PW91 run on HfZrN2 (space group P4/mmm), +0.8% (001) biaxial strain finished: average volume per atom = 12 Å^3/atom
PET-OMat-S (machine-learned potential) run on rhenium diboride (space group P6_3/mmc), at 8 GPa finished: average volume per atom = 9 Å^3/atom
SevenNet-l3i5 (machine-learned potential) run on K4PbI6 (space group Pbam), uniaxial strain ∥ [001]: +1% finished: average volume per atom = 45 Å^3/atom
PBEsol run on HfTaC2 (space group P4/mmm) finished: average volume per atom = 12 Å^3/atom
PBEsol run on L12 Pd3Sn finished: average volume per atom = 16 Å^3/atom; vs lab value: volume 15.71 Å³/atom (diffraction)
r2SCAN run on γ-TiH (space group P42/mmc) finished: average volume per atom = 10 Å^3/atom
AM05 run on ThPdSn (space group F-43m) finished: average volume per atom = 25 Å^3/atom
PBE run on NbMn2Al (space group Fm-3m), alternating spin-up and spin-down (110) planes finished: average volume per atom = 13 Å^3/atom
PBE run on TiMoN (space group I4_1md), uniaxial strain ∥ [100]: -2.4% finished: average volume per atom = 12 Å^3/atom
PBEsol run on NbZr2O6 (space group I4/mmm) finished: average volume per atom = 11 Å^3/atom
SevenNet-l3i5 (machine-learned potential) run on orthorhombic nickel monosilicide (space group Pnma), +1.2% (001) biaxial strain finished: average volume per atom = 12 Å^3/atom; vs lab value: unstrained NiSi (Pnma): volume 12.09 Å³/atom (diffraction)
MACE-MPA-0 (machine-learned potential) run on tin dioxide (space group P3_121) finished: average volume per atom = 19 Å^3/atom; vs lab value: SnO2 (P42/mnm): volume 11.91 Å³/atom (diffraction)
GFN1-xTB (tight binding) run on WSSe (space group P-3m1) finished: average volume per atom = 18 Å^3/atom
PBE+D3(BJ) run on arsenic (space group Cmce), at 0.5 GPa finished: average volume per atom = 21 Å^3/atom; vs lab value: As (Cmce) at ambient pressure: volume 22.13 Å³/atom (diffraction)
rev-vdW-DF2 run on Hf2Zr3S7Se3 (space group P3m1) finished: average volume per atom = 23 Å^3/atom
PBE run on body-centered cubic ruthenium finished: average volume per atom = 14 Å^3/atom; vs lab value: Ru (P63/mmc): volume 13.57 Å³/atom (diffraction)